First-principles data

Compound & Space group & Case & experiment & Method & Remark & Result \\
\hline
CdZnTe$_2$ & P3m1 & Hg$_{Zn}$, substituted fraction x = 1/9 & - & r²SCAN+rVV10 & - & ΔE$_{sub}$ 0.67 eV \\
(110) TaFeRhZn surface & F$\bar{4}$3m & slab thickness = 6.4 Å & - & MACE-MPA-0 (machine-learned potential) & - & surface energy σ 2.11 J/m² \\
(100) Rb$_4$KI$_5$ surface & I4/mmm & slab thickness = 10.2 Å & - & r2SCAN & - & ionization potential 5.51 eV \\
NaRhS2 & P-3m1 & - & - & PET-OMat-S (machine-learned potential) & - & mean atomic volume 18.2 A^3/atom \\
RuCo2PtAl4 & R-3m & (11-20) surface, 4.1 Å film & - & PBEsol & - & net magnetization 0.19 μB per atom \\
L12 TaCo3 & Pm-3m & Mn substituting for Co, 1 in 24 & - & PBEsol & - & electronic DOS in a window of about ±0.4 eV centered on the Fermi energy 1.067 states/eV per atom; spin polarization ratio near the Fermi energy -0.35 %; M$_{tot}$ per cell 1.501 μ_B; maximum atom-resolved spin moment 1.486 μ_B \\
PbCd5Se6 & R3 & neutral Cd vacancy (site 2 of 3), 24-atom cell, from the pure elements & - & PBEsol & - & ΔE$_f$ 1.94 eV \\
Y4InS2 & P21/m & Sn substituting for In, 1 in 4 & - & r2SCAN & - & electronic DOS in a window of about ±0.4 eV centered on the Fermi energy 0.590 states/eV per atom \\
InGaAlSb$_3$ & Amm2 & Si$_{Al}$, substituted fraction x = 1/4 & - & r2SCAN & - & ΔE$_{sub}$ 0.81 eV \\
(001) AgBO$_2$ surface & C2/c & slab thickness = 7.6 Å & - & r²SCAN+rVV10 & doubtful: it includes the strain energy of another functional's geometry & surface energy σ 0.80 J/m² \\
MoO$_3$-II & - & P$_{Mo}$, substituted fraction x = 1/8 & - & rVV10 & - & M$_{tot}$ per cell 1 μ_B; maximum atom-resolved spin moment 0.474 μ_B \\
TlO$_3$Cl & R3m & - & - & HSE06 & doubtful: it relaxed to a cell whose proportions differ from the given one's by over 8% & calculated E$_{gap}$ 5.60 eV \\
AlSiP3 & Pnma & - & volume 17.61 Å³/atom (diffraction) & MACE-MPA-0 (machine-learned potential) & - & mean atomic volume 18.2 A^3/atom \\
InGa$_5$Se$_5$S & Cm & - & - & rVV10 & - & direction-averaged hole mass m$_h$ (harmonic mean) 0.108 mₑ \\
(010) InAlSe$_2$ surface & P$\bar{1}$ & slab thickness = 10.1 Å & - & TM & - & electron affinity 3.91 eV \\
Ta$_2$Ni$_2$GeSi & Pmc2$_1$ & - & - & r²SCAN+SOC & - & electronic DOS in a window of about ±0.4 eV centered on the Fermi energy 0.543 states/eV per atom \\
Sc$_2$Se$_3$ & P2$_1$/m & - & - & mBEEF & doubtful & electron band mass 1.05 mₑ \\
YSc7 & Fm-3m & Zr substituting for Y, 1 in 4 & - & LDA & - & electronic DOS in a window of about ±0.4 eV centered on the Fermi energy 1.845 states/eV per atom \\
K$_2$NaInAs$_2$ & C2/c & K$_{In}^{×}$, calculated in a cell of 24 atoms & - & LAK & doubtful & M$_{tot}$ per cell 1.978 μ_B \\
Ti$_6$Ni$_7$Al$_{16}$ & Fm$\bar{3}$m & Si$_{Al}$ (12-fold site), substituted fraction x = 1/16 & - & HSE06 & - & electronic DOS in a window of about ±0.4 eV centered on the Fermi energy 0.251 states/eV per atom \\
CaCuBi & P6$_3$mc & - & - & PBEsol & - & lowest zone-center optical phonon frequency (negative if imaginary) 70.87 1/cm \\
Ca2ScAg3 & P4/mmm & neutral Sc interstitial, 24-atom cell, from the pure elements & - & PBEsol & - & ΔE$_f$ 2.76 eV \\
SrMgIn$_3$ & I$\bar{4}$m2 & Ag$_{In}$ (5-fold site), substituted fraction x = 1/15 & - & r2SCAN & - & unit-cell parameter a 4.665 Å; c-axis lattice parameter 12.67 Å; average bond length at the dopant site (5 nearest neighbors) 2.792 Å; volume change per atom -1.371 % \\
SrMn$_2$Sb$_2$ & P$\bar{3}$m1 & Sn$_{Sb}$, substituted fraction x = 1/12 & - & PBEsol & - & ΔE$_{sub}$ 0.83 eV \\